Calculated properties

Calculations on MgZnSe2 (space group P3m1) ((0001)-plane biaxial strain: -1.6%) with DFT (PBEsol) yield an average volume per atom of 23.8 A^3/atom.
Calculations on Ga2SeS (space group P6_3mc) (-1% uniaxial strain parallel to [1-100]) with PBE+D3(BJ) (remark: doubtful) yield an average ε∞ of 7.163 and a polarization-averaged long-wavelength refractive index of 2.676. In the lab, unstrained Ga2SeS (alloy, P63/mmc) shows an electronic permittivity of 6.21 (single-oscillator fit of optical refractive index).
With DFT (PBEsol), we obtain for ThCo2 (space group Fd-3m) a calculated bandgap of 0.00 eV.
With DFT (PBE), we obtain for TlCuZrS3 (space group Cmcm) a calculated bandgap of 0.64 eV.
With DFT (PBEsol), we obtain for MoFe2B4 (space group Immm) (-1.5% uniaxial strain parallel to [001]) an average volume per atom of 8.0 A^3/atom. In experiments on unstrained MoFe2B4 (Immm), the volume is 8.47 Å³/atom (diffraction).
Calculations on RbKNiO2 (space group C2/c) with PBE+U yield a max. atomic spin moment ms of 1.750 μ_B.
With DFT (r2SCAN), we obtain for W2AlN (space group P6_3/mmc) a DOS at the Fermi level of 0.407 states/eV per atom.
With DFT (PBEsol), we obtain for Mo2RuCo (space group P4/mmm) a ρ of 10.87 g cm⁻³, an average nearest-neighbor distance of 2.626 angstrom, an a of 2.685 angstrom, a cell parameter along the c axis of 7.460 angstrom and a mean Mo-site bond distance (CN = 14) of 2.815 angstrom.
With DFT (r2SCAN), we obtain for GeFe2O4 (space group I41/amd) a total magnetic moment per atom of 0.00 μ_B/atom.
With DFT (PBEsol), we obtain for Cu2AgAl (space group Fm-3m) a softest optical mode frequency at q = 0 (negative if unstable) of 147.8 cm^-1.
Calculations on SnGe8Si (space group Cm) with DFT (PBE) yield an average volume per atom of 24.8 A^3/atom.
Calculations on La2LuAlO6 (space group C2/m) (-1.2% uniaxial strain along [010]) with DFT (PBEsol) yield an effective mass of electrons of 1.11 mₑ.